Calculated properties

## Hg2Ir2O7 [#227]
PBE results
remark: doubtful: the average over energy may be far from the value at the Fermi level itself, and can even change the other way
electronic DOS in a window of about ±0.4 eV centered on the Fermi energy: 0.581 states/eV per atom

## TaRu3N4 [P-3m1]
PBE results
atomic volume: 10.9 Å3/atom

## SiO2 [#227], uniaxial strain ε = +1.2% along [001]
r²SCAN results
me*: 0.60 m_0
experimental value: SiO2 (amorphous): electron mass 0.5 m_e (film, tunnelling effective mass, thermally grown thin oxide, Fowler-Nordheim tunnelling)

## BaWF6 [Fm-3m]
PBE results
mass density: 3.737 g/cc
nearest-neighbor distance averaged over all atoms: 2.059 angstrom
cell parameter a: 9.179 angstrom
mean distance between the tungsten site and the 6 closest atoms: 1.980 angstrom

## Al6Co2Pt [#71]
PBEsol results
atomic volume: 15.6 Å3/atom

## GaAgTe2 [#122]
HSE06@PBE results
theoretical electronic band gap: 0.92 eV
experimental value: band gap 1.32 eV (chalcopyrite, 300 K)

## AsTaF8 [#65]
PET-MAD-S 1.6+D3(BJ) (machine-learned potential) results
atomic volume: 14.1 Å3/atom

## Al2PSb [R3m], -1% biaxial strain in the (0001) plane
PBE results
remark: without LO-TO splitting
highest Γ-point phonon frequency: 412 cm-1

## cubic TiSrO3 [#221]
LDA results
theoretical electronic band gap: 1.73 eV
experimental value: band gap 3.1 eV (perovskite, indirect)

## NiCu3 [Fm-3m]
PET-OMat-S (machine-learned potential) results
atomic volume: 11.5 Å3/atom

## cubic perovskite HfSrO3
MACE-MPA-0 (machine-learned potential) results
lowest Γ-point phonon frequency excluding acoustic modes (imaginary reported as negative): -33.09 cm-1

## CrCo2NiB4 [Pm]
MACE-MPA-0 (machine-learned potential) results
atomic volume: 8.0 Å3/atom

## cubic perovskite SnPbO3
CHGNet 0.3.0 (machine-learned potential) results
longitudinal sound speed in the polycrystalline material: 4.881 km/s
vt (polycrystal): 2.507 km/s
Debye temperature ΘD from the average sound velocity: 346.4 K

## GaN [#194]
GW (G0W0@PBEsol) results
theoretical electronic band gap: 2.05 eV
experimental value: GaN (hexagonal, P63mc): band gap 3.4 eV

## AlGaBN3 [#156]
rev-vdW-DF2 results
me*: 0.85 m_0

## ZnCr3N [#221]
r²SCAN results
remark: doubtful: a missing or small moment may come from starting with too little spin, or none
electronic DOS in a window of about ±0.4 eV centered on the Fermi energy: 0.960 states/eV per atom

## LaC6 [#194]
PBEsol results
atomic volume: 10.9 Å3/atom

## fluorite-type NiSi2
LDA results
atomic volume: 12.8 Å3/atom
experimental value: volume 13.17 Å³/atom (diffraction)

## CdZn7Te8 [R3m], -1% biaxial strain in the (0001) plane
PBE results
me*: 0.08 m_0

## Mo3VS8 [P-6m2]
PBE+D3(BJ) results
cell parameter a: 3.146 angstrom
c: 23.88 angstrom
mass density: 4.828 g/cc
nearest-neighbor distance averaged over all atoms: 2.384 angstrom
min. V–1NN distance: 2.343 angstrom
maximum distance from V to its first-shell neighbors: 2.343 angstrom

## B11 AuTi [#129]
PBEsol results
electronic DOS in a window of about ±0.2 eV centered on the Fermi energy: 0.523 states/eV per atom

## HfZrO4 [I41/a]
HSE06@PBE results
theoretical Eg (direct): 6.329 eV

## Zn2FeAs2O8 [#14]
PBE+U results
E_form: -1.76 eV per atom

## PbCu2GeSe4 [#82], ε_biax = -1.5% in the (001) plane
PET-OMAD-S (machine-learned potential) results
strain-induced change in total energy: 1.414 meV per atom
average in-plane stress (σxx + σyy)/2 (tensile > 0): -0.622 GPa